DFT results

Within PET-MAD-S 1.6 (machine-learned potential), gamma-PbCsI₃ (Pnma) is found to have a Hill-averaged shear modulus G_H of 6.67 GPa, an E_VRH of 17.10 GPa, a Poisson's ratio (Voigt–Reuss–Hill average) of 0.283, an aggregate compressional wave velocity V_P of 2.059 km/s, a polycrystalline transverse sound velocity of 1.133 km/s and a θ_D from the mean sound velocity of 104.9 K. Within DFT (PBEsol), tetragonal VLaO₄ (I4₁/amd) (-2% uniaxial deformation along [100]) is found to have a V/N of 14.8 Å³/atom. Experimentally, unstrained VLaO4 (P21/c) has a volume of 13.90 Å³/atom (293 K, diffraction). Cs3PbSb3 (Cm) was studied in MACE-MPA-0 (machine-learned potential), where its V/N equals 47.3 Å³/atom. Rb₃CsP₂Br₁₀ (Pmm2) was studied in DFT (PBEsol), where its V/N equals 35.2 Å³/atom. Within hybrid DFT (HSE06), Ag₆RbCsTe₄ (C2/m) (-0.8% uniaxial deformation along [001]) is found to have a calculated smallest direct gap of 2.935 eV, a hole eff. mass (directional harmonic avg.) of 0.636 mₑ, a strain energy of 0.096 meV per atom and an axial stress under uniaxial loading (tensile positive) of -0.091 GPa. Al (Pm-3n) was studied in OFR2, where its N(E) within ~0.2 eV of E_F equals 0.398 states/eV per atom. AgPt₄Ca (F-43m) was studied in DFT (PBEsol), where its Hill-averaged shear modulus G_H equals 76.31 GPa, its E_VRH equals 199.6 GPa, its single-crystal elastic constant C11 equals 249.4 GPa, its single-crystal elastic constant C12 equals 134.4 GPa, its single-crystal elastic constant C44 equals 92.28 GPa and its Poisson's ratio (Voigt–Reuss–Hill average) equals 0.307. AuNaS (P6₃/mmc) was studied in DFT (LDA), where its lowest q = 0 optical phonon frequency ν_opt (minus sign if imaginary) equals 35.73 1/cm.